Within r²SCAN+U, monoclinic NiWO₄ is found to have a bulk modulus K of 175 GPa. In experiments on it, the bulk modulus is 137 GPa (monoclinic wolframite, powder, high-pressure synchrotron XRD).